DFT results

r2SCAN gives Ag1 Na1 S1 in P6̄m2 (remark: doubtful: the gap is so narrow that the bands may be crossed or inverted) a computed smallest direct gap of 0.312 eV.
HSE06 predicts that Ge1 Sb1 Se3 in R3m has a density of states within about 0.2 eV of the Fermi level of 0.604 states/eV per atom.
rVV10 gives Hf2 S2 Se4 Sn1 in P3m1 (+2% strain along the [112̄0] axis, no transverse cell relaxation) (remark: without LO-TO splitting) a top optical phonon of 300 cm-1.
PBEsol gives ordered InP₀.₅Sb₀.₅ in C2/m (remark: without LO-TO splitting) a top optical phonon of 184 cm-1.
MACE-MPA-0 (machine-learned potential) gives ordered In₀.₅Ga₀.₅As in Cm ((001)-plane biaxial strain: +1.5%) a lowest optical phonon at the zone centre (negative if imaginary) of 48.36 cm⁻¹.
r2SCAN predicts that Cs2SeI4 in I4/mmm (+1.2% biaxial strain in the (001) plane) has a lattice constant a of 8.559 Å, a lattice constant c of 10.24 Å, a density of 3.773 g/cm³, a mean distance to the nearest neighbour of 3.160 Å, a shortest distance from Se to its first shell of neighbours of 2.836 Å and a longest distance from Se to its first shell of neighbours of 2.836 Å.
LAK gives AgAsSe2 in R3m an energy of formation of 0.00 eV/atom. In the lab, AgAsSe2 (phase not stated) shows a formation enthalpy of -54.4 kJ/mol, or -0.141 eV/atom (298 K, EMF).
EAM (force field) gives Al1 Au2 Pt1 in I4̄m2 a volume of 16.1 Å³/atom.
evGW@r2SCAN gives ordered In₀.₄Ga₀.₂Al₀.₄As in I4̄m2 a computed smallest direct gap of 1.559 eV.
LDA predicts that As1 In1 S4 in I4̄ has a shear modulus (Hill average) of 13.24 GPa, a Young's modulus (Hill average) of 34.09 GPa, an elastic constant C11 of 40.20 GPa, an elastic constant C12 of 11.56 GPa and an elastic constant C13 of 26.06 GPa.
Stillinger-Weber (force field) gives ordered Hg₀.₇₅Zn₀.₂₅Se in R3m ((112̄0)-plane biaxial strain: +2%) (remark: without LO-TO splitting) a top optical phonon of 304 cm-1.
SG4 predicts that Al1 O1 Y3 in Pm3̄m has a density of states within about 0.2 eV of the Fermi level of 0.561 states/eV per atom, a shear modulus (Hill average) of 56.12 GPa, a Young's modulus (Hill average) of 139.4 GPa, an elastic constant C11 of 167.2 GPa, an elastic constant C12 of 51.72 GPa and an elastic constant C44 of 55.07 GPa.
SOGGA predicts that ordered Ti₂CoAl₁.₅Ga₁.₅ in I4/mmm (remark: doubtful) has an energy of formation of -0.48 eV/atom.
PBEsol gives ordered FrCs₃Te₁.₅Se₀.₅ in Fmm2 (remark: without LO-TO splitting) a top optical phonon of 86 cm-1.
PBEsol predicts that Cr1 Mg1 O4 in Cmcm (with the lattice vectors of MgMoO₄) has a computed smallest direct gap of 2.402 eV.
r2SCAN+D3(BJ)-ATM predicts that α-Si₃N₄ (sheared by +4.5% between the [0001] and [112̄0] axes) has a mean electronic relative permittivity of 4.027 and a long-wavelength refractive index (mean over directions) of 2.007. In the lab, unstrained Si3N4 (phase not stated) shows an electronic permittivity of 4. In the lab, unstrained Si3N4 (α, P31c) shows a refractive index of 2.1 (single crystal).
HSE12s predicts that Ir1 Mo1 O6 Ru1 in P3m1 ((0001)-plane biaxial strain: +0.5%) has a computed band gap of 0.00 eV.
PBEsol predicts that ordered Rb₀.₅K₀.₅ZnP in P3̄m1 has a bulk modulus of 41 GPa.
r2SCAN gives ZnB2SiO6 in R-3 (remark: without LO-TO splitting) a top optical phonon of 1264 cm-1.
HSE06 gives LaYRu2Co2B4 in C222 a computed band gap of 0.00 eV.
DD-RSH-CAM+SOC gives Ca1 O5 Pb1 Zr1 in P1̄ a computed band gap of 4.09 eV.
PET-OMat-S+D3(BJ) (machine-learned potential) gives N2 Sc1 Y1 in Pmmn a lowest optical phonon at the zone centre (negative if imaginary) of 139.7 cm⁻¹.
PBEsol gives zincblende AlAs in F4̄3m (uniaxial strain ε = +3% along [110]) a static permittivity of 11.8. Measurements on unstrained AlAs (F-43m) find a static permittivity of 10.06 (300 K, derived from the measured refractive index).
PBEsol predicts that scheelite-type BaWO₄ in I4₁/a has a mean electronic relative permittivity of 3.548, a long-wavelength refractive index (mean over directions) of 1.883 and a birefringence (extraordinary less ordinary index) of 0.003. Measurements on BaWO4 (I41/a) find a refractive index of 1.84 (tetragonal, at 1064 nm).